Simulation summary

When Li2MgW2O8 in P-1 is calculated with r2SCAN, the volume per atom is 10.4 Å3/atom. When NbRu in P4/mmm is calculated with PBE, the volume per atom is 16.0 Å3/atom. In experiments on it, the volume is 15.88 Å³/atom (diffraction). We ran HSE06 on Cs2KInP2 in Ibam and found that its volume per atom is 35.1 Å3/atom. When K2Ag3InTe4 in P42/mcm is calculated with HSEsol, the volume per atom is 30.2 Å3/atom. When RbNaHfF$_{6}$ in P4/nmm is calculated with r2SCAN, the volume per atom is 17.7 Å3/atom. When Ba$_{3}$Fe$_{3}$O$_{7}$ in P4/mmm is calculated with r2SCAN+U, the volume per atom is 16.1 Å3/atom. When alpha-CsCl in Pm-3m is calculated with r2SCAN0, the volume per atom is 35.2 Å3/atom. As measured, it has a volume of 34.84 Å³/atom (diffraction). We ran r2SCAN+U on MnGeF$_{8}$ in C2/c and found that its volume per atom is 11.8 Å3/atom. We ran PBE on H$_{3}$B$_{7}$O$_{9}$ in C2 and found that its volume per atom is 26.3 Å3/atom. When ThSn$_{2}$O$_{4}$ in I4/mmm is calculated with r2SCAN, the volume per atom is 16.9 Å3/atom. When TiCoH$_{4}$ in Cmcm is calculated with r2SCAN, the volume per atom is 6.5 Å3/atom. We ran r2SCAN on YNiBi$_{2}$ in P4/nmm and found that its volume per atom is 24.1 Å3/atom. We ran r2SCAN on Hf$_{3}$BeIn in Pm$\bar{3}$m and found that its volume per atom is 20.5 Å3/atom. We ran r2SCAN on LaMn3Ni2 in P6/mmm and found that its volume per atom is 16.5 Å3/atom. Experiment gives it a volume of 17.10 Å³/atom (diffraction). We ran PBEsol on γ-NaAlO$_{2}$ and found that its volume per atom is 12.6 Å3/atom. We ran r2SCAN on LiCuFe2S4 in I-4 and found that its volume per atom is 18.7 Å3/atom. We ran r2SCAN on KYMo2O8 in P422 and found that its volume per atom is 13.5 Å3/atom. When VCrB$_{8}$ in P2/m is calculated with r2SCAN, the volume per atom is 7.5 Å3/atom. We ran r2SCAN on CsMnCl$_{4}$ in R$\bar{3}$ and found that its volume per atom is 30.1 Å3/atom. When Ba$_{7}$Al$_{10}$ in R$\bar{3}$m is calculated with r2SCAN, the volume per atom is 30.8 Å3/atom. When Cs$_{2}$AgAuCl$_{6}$ in I4/mcm is calculated with r2SCAN+rVV10, the volume per atom is 29.6 Å3/atom. As measured, Cs2AgAuCl6 (Fm-3m) has a volume of 28.53 Å³/atom (diffraction). When Rb$_{2}$PdSb$_{2}$ in Cmcm (spin polarisation off) is calculated with r2SCAN+rVV10, the volume per atom is 34.7 Å3/atom. We ran HSE06 on KCuFeF$_{6}$ in Cc and found that its volume per atom is 15.8 Å3/atom. When CsAs2F7 in C2/m is calculated with r2SCAN, the volume per atom is 18.4 Å3/atom.